r2SCAN run on monoclinic CdHgZnSe3 in Cm finished: hole conductivity effective mass (directional harmonic mean) = 0.161 mₑ
PET-OMat-S (machine-learned potential) run on orthorhombic La2Ir2Ni in Immm finished: polycrystalline shear modulus in the Voigt-Reuss-Hill approximation = 27.05 GPa, E_Hill = 74.89 GPa, ν_VRH = 0.384, longitudinal wave speed cL in a polycrystal = 3.566 km/s, aggregate shear-wave velocity VS = 1.547 km/s, Debye temperature (elastic) = 188.0 K
WC run on cubic ScCuNiSn in F-43m finished: N(E) within ~0.2 eV of EF = 0.414 states/eV per atom, average vF = 4.408 10⁵ m/s
HSE06 run on monoclinic SrTa2S5O in Cm, +2% uniaxial strain along [001], other dimensions held finished: calculated direct gap Eg,dir = 2.122 eV
MACE-MPA-0 (machine-learned potential) run on TmAgSe2 in P-421m finished: lowest Γ-point phonon frequency excluding acoustic modes (imaginary reported as negative) = 39.76 cm-1
vdW-DF-C09 run on tetragonal Ti8Mo2NiPt in I4/mmm (remark: doubtful: it includes the strain energy of another functional's geometry) finished: enthalpy of mixing ΔH_mix from the P4/mmm end members Ti4MoNi and Ti4MoPt = -3.448 meV atom⁻¹
MS-PBEl run on cubic Ni6Zn2C in Fm-3m finished: enthalpy of formation = -0.1 eV/atom
PET-MAD-S 1.6 (machine-learned potential) run on cubic Ba2GaNbO6 in Fm-3m (remark: without LO-TO splitting) finished: highest optical phonon frequency at Γ = 763 cm-1
r2SCAN run on hexagonal BaPtGa in P6_3/mmc (remark: doubtful) finished: N(E) within ~0.2 eV of EF = 0.679 states/eV per atom
optB86b-vdW run on orthorhombic Ti3Nb in Cmcm finished: N(E) within ~0.2 eV of EF = 1.285 states/eV per atom
LDA run on rhombohedral Mg2CdZn2O5 in R3m finished: average electron effective mass = 0.20 mₑ
OFR2 run on NaSnS2 in R-3m finished: volume per atom = 21 Å³ per atom
BEEF-vdW run on Rb4ClBr3 in Pm-3m, -1.2% uniaxial strain along [110] (remark: without LO-TO splitting) finished: highest optical phonon frequency at Γ = 96 cm-1
r2SCAN run on monoclinic Pb6SSe5 in C2/m, -0.5% biaxial strain in the (100) plane finished: lowest Γ-point phonon frequency excluding acoustic modes (imaginary reported as negative) = 18.89 cm-1
PBEsol run on rhombohedral In2Al2P3As in R3m, +3% biaxial strain in the (0001) plane finished: volume per atom = 24 Å³ per atom
r2SCAN+rVV10 run on Zn5S2SeTe2 in Cm, -2% biaxial strain in the (001) plane finished: energy relative to the unstrained structure = 5.963 meV atom⁻¹, ⟨σ∥⟩ (tension positive) = -2.096 GPa
HSEsol run on L12 PtNi3 in Pm-3m finished: volume per atom = 12 Å³ per atom
r2SCAN run on SnS2 in Pbca finished: volume per atom = 22 Å³ per atom
LAK run on trigonal Ac2SeSTe in P3m1 (remark: doubtful: it includes the strain energy of another functional's geometry) finished: enthalpy of mixing ΔH_mix from the P-3m1 end members Ac2S2Te and Ac2Se2Te = 14.30 meV atom⁻¹
HSEsol run on TiTa2Ru3 in P4/mmm finished: calculated band-gap energy = 0.0 eV
HISS run on A15 Mo3Sn, -3% biaxial strain in the (001) plane finished: calculated band-gap energy = 0.0 eV
PET-OMAD-S (machine-learned potential) run on orthorhombic CaYSn2 in Amm2 finished: enthalpy of formation = -0.7 eV/atom
MACE-MPA-0 (machine-learned potential) run on orthorhombic CoPt2Cu3 in Cmcm finished: aggregate shear-wave velocity VS = 2.147 km/s, Debye temperature (elastic) = 303.7 K
r2SCAN run on monoclinic SrO2 (strontium dioxide) in C2/c, -0.75% biaxial strain in the (001) plane (remark: without LO-TO splitting) finished: highest optical phonon frequency at Γ = 896 cm-1 [measured: unstrained SrO2 (I4/mmm): highest zone-centre phonon = 865 cm⁻¹ (powder, Raman)]